Calculated properties

vdW-DF2 run on wurtzite InAs, uniaxially strained by +1.6% along [0001], zero transverse strain (remark: without LO-TO splitting) finished: highest optical phonon frequency at Γ = 181 1/cm; vs experiment: InAs (P63mc): highest zone-centre phonon = 217.2 cm⁻¹ (nanostructure, 78 K, Raman scattering)
DFT (r2SCAN) run on CoPd3 [I4/mmm] (remark: without LO-TO splitting) finished: highest optical phonon frequency at Γ = 219 1/cm
PET-OMat-S (machine-learned potential) run on Fe2C [I4/mcm] (remark: without LO-TO splitting) finished: highest optical phonon frequency at Γ = 456 1/cm
DFT-PBEsol run on In4AlGaP4Sb2 [P1], on the lattice of In4AlGaAs4Sb2 (remark: without LO-TO splitting) finished: highest optical phonon frequency at Γ = 367 1/cm
PET-OMat-S (machine-learned potential) run on Hg3SSeTe [Imm2] (remark: without LO-TO splitting) finished: highest optical phonon frequency at Γ = 200 1/cm
GFN1-xTB (tight binding) run on Al3PAs2 [I-4m2], (110) plane strained biaxially by +1.6% (remark: without LO-TO splitting) finished: highest optical phonon frequency at Γ = 395 1/cm
hybrid DFT (HSE06) run on MgScHf2N [P4/mmm] (remark: without LO-TO splitting) finished: highest optical phonon frequency at Γ = 536 1/cm
hybrid DFT (HSE06) run on Sn2Mg2S3Se [Pmm2] (remark: without LO-TO splitting) finished: highest optical phonon frequency at Γ = 338 1/cm
PET-MAD-S 1.6 (machine-learned potential) run on Ag2ZnGeTe4 [I-42m] (remark: without LO-TO splitting) finished: highest optical phonon frequency at Γ = 218 1/cm
HISS run on YSc3In2N6 [P3m1], (10-10) plane strained biaxially by +1.5% (remark: without LO-TO splitting) finished: highest optical phonon frequency at Γ = 675 1/cm
DFT (r2SCAN) run on TiNiSi2 [P4/nmm] (remark: without LO-TO splitting) finished: highest optical phonon frequency at Γ = 392 1/cm
PET-OMat-S (machine-learned potential) run on AgGaGeSe4 [I-4] (remark: without LO-TO splitting) finished: highest optical phonon frequency at Γ = 258 1/cm
DFT (r2SCAN) run on RhAsSe [P2_13], (111) plane strained biaxially by +0.75% (remark: without LO-TO splitting) finished: highest optical phonon frequency at Γ = 271 1/cm
DFT-PBEsol run on Ti2VSi3 [Amm2], under an applied pressure of 12 GPa (remark: without LO-TO splitting) finished: highest optical phonon frequency at Γ = 451 1/cm
DFT (r2SCAN) run on Nb5Ru [P4/mmm], +0.8% uniaxial strain along [100] (remark: without LO-TO splitting) finished: highest optical phonon frequency at Γ = 248 1/cm
DFT (r2SCAN) run on MgVO3 [Cmcm] (remark: without LO-TO splitting) finished: highest optical phonon frequency at Γ = 994 1/cm
DFT-PBEsol run on Cd2Hg2SSe3 [P3m1] (remark: without LO-TO splitting) finished: highest optical phonon frequency at Γ = 254 1/cm
DFT (r2SCAN) run on SrPtSO6 [P312] (remark: without LO-TO splitting) finished: highest optical phonon frequency at Γ = 751 1/cm
DFT (r2SCAN) run on ordered Ge0.5Si0.5C [P-4m2] (remark: without LO-TO splitting) finished: highest optical phonon frequency at Γ = 795 1/cm
DFT (r2SCAN) run on Ga2Al4N5P [P3m1], (11-20) plane strained biaxially by +1.5% (remark: without LO-TO splitting) finished: highest optical phonon frequency at Γ = 789 1/cm
PET-OMAD-S+D3(BJ) (machine-learned potential) run on ordered GaAs0.2Sb0.8 [Imm2] (remark: without LO-TO splitting) finished: highest optical phonon frequency at Γ = 254 1/cm
DFT-PBEsol run on ordered InP0.25As0.75 [Amm2] (remark: without LO-TO splitting) finished: highest optical phonon frequency at Γ = 296 1/cm
DFT-PBEsol run on HfZn3 [Pm-3m] (remark: without LO-TO splitting) finished: highest optical phonon frequency at Γ = 195 1/cm
DFT-PBEsol run on ordered Sc0.75Ga0.25N [Cmmm], (010) plane strained biaxially by -1.5% (remark: without LO-TO splitting) finished: highest optical phonon frequency at Γ = 687 1/cm